First-principles data

MoSi2-type Zr2Pd
functional: DFT (PBEsol)
remark: without LO-TO splitting
highest phonon wavenumber at q = 0 (without LO–TO splitting): 229 cm^-1

tetragonal TaCo2B2 (space group I4/mmm), biaxially strained by -1.5% in the (110) plane
functional: DFT (r2SCAN)
remark: without LO-TO splitting
highest phonon wavenumber at q = 0 (without LO–TO splitting): 715 cm^-1

orthorhombic Rb2GeClBr3 (space group Immm)
functional: rev-vdW-DF2
remark: without LO-TO splitting
highest phonon wavenumber at q = 0 (without LO–TO splitting): 124 cm^-1

rhombohedral PbGe4S2Se3 (space group R3m)
functional: PET-OMat-S (machine-learned potential)
remark: without LO-TO splitting
highest phonon wavenumber at q = 0 (without LO–TO splitting): 251 cm^-1

orthorhombic IrPdO4 (space group Cmmm), biaxially strained by +1.5% in the (001) plane
functional: SevenNet-0 (machine-learned potential)
remark: without LO-TO splitting
highest phonon wavenumber at q = 0 (without LO–TO splitting): 626 cm^-1

Tl2SCl6 (space group Immm)
functional: DFT (r2SCAN)
remark: without LO-TO splitting
highest phonon wavenumber at q = 0 (without LO–TO splitting): 332 cm^-1

rhombohedral Mg2Cd3Se5 (space group R-3m), +1.8% [1-100]/[11-20] shear strain
functional: DFT (PBEsol)
remark: without LO-TO splitting
highest phonon wavenumber at q = 0 (without LO–TO splitting): 293 cm^-1

hexagonal Eu2Cu2SiGe (space group P-6m2)
functional: DFT (r2SCAN)
remark: without LO-TO splitting
highest phonon wavenumber at q = 0 (without LO–TO splitting): 293 cm^-1

Nb6Mo (space group C2/m)
functional: hybrid DFT (HSE06)
remark: without LO-TO splitting
highest phonon wavenumber at q = 0 (without LO–TO splitting): 220 cm^-1

Al5N2PAs2 (space group Cm)
functional: DFT (PBEsol)
remark: without LO-TO splitting
highest phonon wavenumber at q = 0 (without LO–TO splitting): 632 cm^-1

tetragonal YTiGe (space group P4/nmm), lattice fixed to that of YZrGe
functional: PET-OMAD-S (machine-learned potential)
remark: without LO-TO splitting
highest phonon wavenumber at q = 0 (without LO–TO splitting): 236 cm^-1

cubic ZrCuIn (space group F-43m), lattice fixed to that of ZrAuIn
functional: DFT (r2SCAN)
remark: without LO-TO splitting
highest phonon wavenumber at q = 0 (without LO–TO splitting): 170 cm^-1

B3GaAlSb5 (space group R3m)
functional: PET-OMAD-S (machine-learned potential)
remark: without LO-TO splitting
highest phonon wavenumber at q = 0 (without LO–TO splitting): 567 cm^-1

monoclinic SnHg2TeSSe (space group P21)
functional: DFT (PBEsol)
remark: without LO-TO splitting
highest phonon wavenumber at q = 0 (without LO–TO splitting): 285 cm^-1

monoclinic Ba2SnPbO6 (space group C2/m), +2% uniaxial deformation along [100]
functional: MACE-MPA-0 (machine-learned potential)
remark: without LO-TO splitting
highest phonon wavenumber at q = 0 (without LO–TO splitting): 626 cm^-1

orthorhombic In2Al2NP3 (space group Pmm2), -3% uniaxial deformation along [010]
functional: hybrid DFT (HSE06)
remark: without LO-TO splitting
highest phonon wavenumber at q = 0 (without LO–TO splitting): 663 cm^-1

HfGe2TiO8 (space group Cmm2)
functional: PET-OMAD-S (machine-learned potential)
remark: without LO-TO splitting
highest phonon wavenumber at q = 0 (without LO–TO splitting): 798 cm^-1

Cd5SnS4Se2 (space group P-3m1), on the lattice of Pb5SnS4Se2
functional: DFT (PBEsol)
remark: without LO-TO splitting
highest phonon wavenumber at q = 0 (without LO–TO splitting): 178 cm^-1

K2PtAs2 (space group Cmcm)
functional: DFT (PBEsol)
remark: without LO-TO splitting
highest phonon wavenumber at q = 0 (without LO–TO splitting): 278 cm^-1

tetragonal TiSiO4 (titanium orthosilicate) (space group I-4)
functional: SevenNet-0 (machine-learned potential)
remark: without LO-TO splitting
highest phonon wavenumber at q = 0 (without LO–TO splitting): 1060 cm^-1

B4P2AsSb (space group Pmm2), at 20 GPa
functional: DFT (PBEsol)
remark: without LO-TO splitting
highest phonon wavenumber at q = 0 (without LO–TO splitting): 842 cm^-1

monoclinic SrCa5P3At3 (space group Cm), at 3 GPa
functional: DFT (PBEsol)
remark: without LO-TO splitting
highest phonon wavenumber at q = 0 (without LO–TO splitting): 289 cm^-1

trigonal Ga2AlAsSb2 (space group P3m1)
functional: PET-OMat-S (machine-learned potential)
remark: without LO-TO splitting
highest phonon wavenumber at q = 0 (without LO–TO splitting): 317 cm^-1

monoclinic InBiS3 (space group C2/m)
functional: HSE06+D3(BJ)
remark: without LO-TO splitting
highest phonon wavenumber at q = 0 (without LO–TO splitting): 324 cm^-1

rhombohedral Sr2AuO2I (space group R-3m)
functional: MACE-MPA-0 (machine-learned potential)
remark: without LO-TO splitting
highest phonon wavenumber at q = 0 (without LO–TO splitting): 507 cm^-1

tetragonal LaRhGe3 (space group I4mm)
functional: hybrid DFT (HSE06)
remark: without LO-TO splitting
highest phonon wavenumber at q = 0 (without LO–TO splitting): 263 cm^-1
lab value: highest zone-centre phonon = 267.1 cm⁻¹ (body-centred tetragonal, non-centrosymmetric, single crystal, 10 K, Raman scattering)

orthorhombic MoW2N6 (space group C222), at 1 GPa
functional: DFT (PBEsol)
remark: without LO-TO splitting
highest phonon wavenumber at q = 0 (without LO–TO splitting): 1182 cm^-1

tetragonal HfPt2Si2 (space group I4/mmm)
functional: hybrid DFT (HSE06)
remark: without LO-TO splitting
highest phonon wavenumber at q = 0 (without LO–TO splitting): 559 cm^-1

arsenopyrite-type iridium pernitride, +0.75% uniaxial deformation along [100]
functional: PET-OMat-S (machine-learned potential)
remark: without LO-TO splitting
highest phonon wavenumber at q = 0 (without LO–TO splitting): 834 cm^-1

monoclinic InAl2As2Bi (space group Pm)
functional: DFT (r2SCAN)
remark: without LO-TO splitting
highest phonon wavenumber at q = 0 (without LO–TO splitting): 348 cm^-1

tetragonal PbSe2 (lead diselenide) (space group I4/mcm)
functional: DFT (PBEsol)
remark: without LO-TO splitting
highest phonon wavenumber at q = 0 (without LO–TO splitting): 258 cm^-1

trigonal Ga4Al2NSb5 (space group P3m1)
functional: DFT (PBEsol)
remark: without LO-TO splitting
highest phonon wavenumber at q = 0 (without LO–TO splitting): 575 cm^-1